When HfSiC₂ (space group P6₃mc) is calculated with DFT-PBEsol, the average volume per atom is 13 Å³ per atom. We ran DFT-PBEsol on AlBN₂ (space group P3m1) (under biaxial strain of +1.5% in the (0001) plane) and found that its average volume per atom is 8 Å³ per atom. When InAl2P2Sb (space group P3m1) is calculated with DFT-PBEsol, the average volume per atom is 25 Å³ per atom. When YbGeP₂ (space group P3m1) is calculated with PET-OMat-S (machine-learned potential) (remark: doubtful: the cells may differ in a second way, such as a distortion that only some of them made, so their differences needn't come from the stated change), the average volume per atom is 25 Å³ per atom. When strontium aluminum zirconium oxide (SrAl₂ZrO₆) (space group I4̄2m) (at p = 2.5 GPa) is calculated with MACE-MPA-0 (machine-learned potential), the average volume per atom is 10 Å³ per atom. We ran DFT-PBEsol on BaLaNi2S6 (space group Fm-3m) and found that its average volume per atom is 19 Å³ per atom. When L10 iron palladium is calculated with EAM (force field), the average volume per atom is 13 Å³ per atom. When PtNiS2 (space group Pmmm) (-3% biaxial strain in the (001) plane) is calculated with DFT-PBEsol, the average volume per atom is 16 Å³ per atom. When barium zirconium tin oxide (Ba₃ZrSn₂O₉) (space group P3̄m1) is calculated with rigid-ion Morse (force field), the average volume per atom is 14 Å³ per atom. When GaBNP (space group P3m1) is calculated with DFT-PBEsol, the average volume per atom is 12 Å³ per atom. When cubic potassium hexabromoplatinate(IV) is calculated with MACE-MPA-0 (machine-learned potential), the average volume per atom is 34 Å³ per atom. When K2PtBr6 (Fm-3m) is measured, the volume is 30.80 Å³/atom (diffraction). When Ba4Zr3PbO12 (space group Im-3m) is calculated with DFT (LDA), the average volume per atom is 15 Å³ per atom.